{"compound": "intermetallic TiCo7", "space_group": "P-6m2, #187", "method": "r2SCAN+rVV10", "remark": "doubtful: it includes the strain energy of another functional's geometry", "heat of formation [eV atom⁻¹]": -0.03}
{"compound": "AgBi2S3Cl", "space_group": "P2_1/m, #11", "system": "biaxially strained by +2% in the (001) plane", "method": "rSCAN", "remark": "doubtful", "hole conductivity effective mass (directional harmonic mean) [m_0]": 0.572}
{"compound": "HfZr2Pt4Ge2Si2", "space_group": "Immm, #71", "method": "DFT-r2SCAN", "mass density [g/cm³]": 12.21, "average nearest-neighbor distance ⟨dNN⟩ [Å]": 2.578, "unit-cell parameter a [Å]": 4.038, "unit cell dimension b [Å]": 6.806, "lattice parameter c [Å]": 13.29, "average Pt-site bond length (10 nearest neighbors) [Å]": 2.731}
{"compound": "V5Ru3", "space_group": "P4/mmm", "system": "+2.25% biaxial strain in the (001) plane, other dimensions held", "method": "DFT (LDA)", "density of electronic states g(E) within roughly 0.2 eV on either side of the Fermi level [states/eV per atom]": 1.181}
{"compound": "ScOBr", "space_group": "C2/m", "method": "HSE06+D3(BJ)", "effective mass of electrons [m_0]": 2.04}
{"compound": "anatase-type ZrO2", "space_group": "I41/amd", "method": "DFT-PBEsol", "calculated Eg^dir [eV]": 4.103, "lab value": "ZrO2 (monoclinic, P21/c): smallest direct gap 5.3 eV (electron energy loss spectroscopy)"}
{"compound": "intermetallic YPdAl5", "space_group": "P4/mmm, #123", "method": "HISS+SOC", "calculated E_gap [eV]": 0.00}
{"compound": "Ga5AlP4Sb2", "space_group": "P3m1, #156", "method": "r2SCAN0", "calculated Eg^dir [eV]": 1.206}
{"compound": "intermetallic Sr2PtAg", "space_group": "R3m, #160", "method": "PET-MAD-S 1.6 (machine-learned potential)", "G_VRH [GPa]": 13.60, "VRH-averaged elastic modulus E [GPa]": 36.19, "second-order elastic constant C11 [GPa]": 77.12, "second-order elastic constant C12 [GPa]": 53.26, "second-order elastic constant C13 [GPa]": 14.82, "second-order elastic constant C33 [GPa]": 38.85}
{"compound": "intermetallic La3Li3Bi4", "space_group": "I-43d, #220", "method": "MACE-MPA-0 (machine-learned potential)", "G_VRH [GPa]": 29.64, "VRH-averaged elastic modulus E [GPa]": 71.58, "second-order elastic constant C11 [GPa]": 83.21, "second-order elastic constant C12 [GPa]": 19.57, "second-order elastic constant C44 [GPa]": 28.27, "isotropic Poisson ratio (VRH)": 0.207}
{"compound": "intermetallic Ti3MoAl2", "space_group": "P-3m1, #164", "system": "ε = +1.5% along [0001], all other strain components zero", "method": "DFT (LDA)", "remark": "doubtful: the average over energy may be far from the value at the Fermi level itself, and can even change the other way", "density of electronic states g(E) within roughly 0.2 eV on either side of the Fermi level [states/eV per atom]": 0.494}
{"compound": "TiVO4", "space_group": "I41md", "system": "+2% uniaxial strain along [100]", "method": "MGGAC", "magnetic moment [μB/atom]": 0.17}